{"compound": "(001) Fe2CuBe2Al surface", "space_group": "P4/mmm", "method": "r2SCAN", "γ_surf [J/m^2]": 2.03}
{"compound": "NiTe2", "space_group": "Pnnm", "experimental value": "NiTe2 (P-3m1): band gap 0 eV (a metal, no gap)", "method": "r2SCAN+rVV10", "theoretical Eg [eV]": 0.00}